Calculated properties

formula  symmetry  case  theory  remark  result  expt.
α-SnSe  Pnma, No. 62  2D slab, 1L nanosheet  DFT-HSE06  -  ionization energy 4.73 eV  SnSe (orthorhombic (GeS-type, Pnma)): ionisation energy 4.92 eV ((100) face, XPS secondary cut-off)
NbS2Cl2  C2/m  sheet, 1 layer  optB88-vdW  -  cleavage energy 0.38 J/m²  -
SbBN₂  P3̄m1, No. 164  neutral V_{Sb}, 32-atom supercell, referenced to the pure elements  MACE-MPA-0 (machine-learned potential)  doubtful: it includes the strain energy of another functional's geometry  formation energy -0.28 eV  -
GaBSb₂  P4̄m2, No. 115  neutral Sb_{Ga}, cell size N_atoms = 64  HSE03  -  largest spin moment on one atom 0.001 μB  -